With PET-OMat-S (machine-learned potential), we obtain for CsO2Cl (Cmcm) (-3% biaxial strain in the (100) plane) an atomic volume of 24.0 Å^3/atom.
Calculations on Cd<sub>3</sub>SbCl<sub>3</sub> (Pm-3m) with optB88-vdW yield an atomic volume of 26.8 Å^3/atom.
Calculations on manganese(II) fluoride (MnF<sub>2</sub>) (I4/mmm) with PBEsol yield an atomic volume of 11.3 Å^3/atom. In the lab, MnF2 (P42/mnm) shows a volume of 13.11 Å³/atom (diffraction).
With mBEEF, we obtain for USrO<sub>4</sub> (R-3m) an atomic volume of 13.8 Å^3/atom.
With PBEsol, we obtain for Au3In (Pmmn) an atomic volume of 17.9 Å^3/atom. Experimentally, it has a volume of 17.98 Å³/atom (diffraction).
Calculations on ordered LaNi<sub>2</sub>Ga<sub>0.5</sub>Al<sub>1.5</sub> (P-4m2) with r²SCAN yield an atomic volume of 17.5 Å^3/atom.
With PBEsol, we obtain for BaTiRuO<sub>6</sub> (P-31m) (at 3 GPa) an atomic volume of 13.9 Å^3/atom.
With r²SCAN, we obtain for scandium dioxide (ScO<sub>2</sub>) (I4<sub>1</sub>/amd) an atomic volume of 13.9 Å^3/atom.
With PBEsol, we obtain for Mg2Pd2Ga (Immm) an atomic volume of 17.2 Å^3/atom.
Calculations on C<sub>26</sub>H<sub>18</sub>N<sub>4</sub>Ni (Cmc2<sub>1</sub>) (at 6 GPa) with LDA yield an atomic volume of 7.1 Å^3/atom. As measured, C26H18N4Ni (Cmc21) at ambient pressure has a volume of 9.38 Å³/atom (150 K, diffraction).
With PBEsol, we obtain for MnFeCo<sub>2</sub>As<sub>2</sub> (Pmc2<sub>1</sub>) an atomic volume of 12.1 Å^3/atom.
With MACE-MPA-0 (machine-learned potential), we obtain for Ti<sub>6</sub>CrSb<sub>2</sub> (Amm2) (uniaxial strain ∥ [001]: -1%) (remark: doubtful: it relaxed to a cell whose proportions differ from the given one's by over 8%) an atomic volume of 17.6 Å^3/atom.
With EAM (force field), we obtain for CoNi<sub>4</sub>Pd<sub>3</sub> (Cmmm) an atomic volume of 12.6 Å^3/atom.
With r²SCAN, we obtain for Fe<sub>2</sub>MnPt (Fm-3m) an atomic volume of 13.4 Å^3/atom.
Calculations on C<sub>4</sub>H<sub>9</sub>PO<sub>4</sub>Se (Pc) with rVV10 yield an atomic volume of 11.2 Å^3/atom.
Calculations on Y<sub>8</sub>C<sub>2</sub>BiPb<sub>3</sub> (Amm2) with r²SCAN yield an atomic volume of 26.6 Å^3/atom.
Calculations on Au3InSn3Bi (Pmmm) with r²SCAN yield an atomic volume of 25.1 Å^3/atom.
Calculations on Ti2WS4Se2 (Cm) with rev-vdW-DF2 yield an atomic volume of 19.1 Å^3/atom.
Calculations on InGaMgS<sub>4</sub> (R3m) with SevenNet-l3i5 (machine-learned potential) yield an atomic volume of 22.1 Å^3/atom.
Calculations on barium fluoride (BaF<sub>2</sub>) (P4/nmm) (uniaxial strain ∥ [110]: -1%) with PBEsol yield an atomic volume of 17.6 Å^3/atom. Measurements on unstrained BaF2 (Fm-3m) find a volume of 19.86 Å³/atom (diffraction).
With GFN1-xTB (tight binding), we obtain for omega-titanium an atomic volume of 18.2 Å^3/atom. In the lab, Ti (P63/mmc) shows a volume of 17.66 Å³/atom (diffraction).
Calculations on Cu2ZnGeTe4 (I-4) (at 4.5 GPa) with vdW-DF2 yield an atomic volume of 28.2 Å^3/atom.
Calculations on krypton (Kr) (Fm-3m) with r²SCAN+D3(BJ) yield an atomic volume of 46.3 Å^3/atom.
Calculations on W<sub>4</sub>BC (P2/c) with r²SCAN yield an atomic volume of 12.8 Å^3/atom.